formula & space group & system & observed & theory & result \\
\hline
antiperovskite Mn4N & Pm-3m & - & - & PET-OMat-S (machine-learned potential) & minimum optical phonon frequency ω_min at the Γ point (imaginary modes negative) 97.98 1/cm \\
lithium hydride & No. 160 & -3% biaxial strain in the (0001) plane & unstrained LiH (Fm-3m): electronic permittivity = 3.6 (table mostly at 300 K), refractive index = 1.9847 (at 589.2 nm, 298 K, prism refraction) & r²SCAN+D4 & minimum optical phonon frequency ω_min at the Γ point (imaginary modes negative) 232.1 1/cm; average ε_∞ 3.818; directionally averaged long-wavelength refractive index 1.954; optical birefringence (extraordinary minus ordinary) 0.030 \\
Ba2F6Mg & No. 139 & - & - & DFT (PBEsol) & minimum optical phonon frequency ω_min at the Γ point (imaginary modes negative) 74.77 1/cm; average ε_∞ 2.560; directionally averaged long-wavelength refractive index 1.600; optical birefringence (extraordinary minus ordinary) -0.013 \\
N2OSnTi4 & No. 187 & - & - & PET-OMat-S (machine-learned potential) & minimum optical phonon frequency ω_min at the Γ point (imaginary modes negative) 93.63 1/cm \\
Ge7Si & No. 8 & +6.75% shear strain between [100] and [010] & - & DFT (r2SCAN) & minimum optical phonon frequency ω_min at the Γ point (imaginary modes negative) 65.49 1/cm \\
Ag2InAlSe4 & I-4 & - & - & PET-OMAD-S+D3(BJ) (machine-learned potential) & minimum optical phonon frequency ω_min at the Γ point (imaginary modes negative) 10.01 1/cm \\
Ni2Ge & P63/mmc & +2% biaxial strain in the (0001) plane, other dimensions held & - & hybrid DFT (HSE06) & minimum optical phonon frequency ω_min at the Γ point (imaginary modes negative) 93.03 1/cm \\
GaYZn & No. 186 & at 8 GPa & - & DFT (PBEsol) & minimum optical phonon frequency ω_min at the Γ point (imaginary modes negative) 128.3 1/cm \\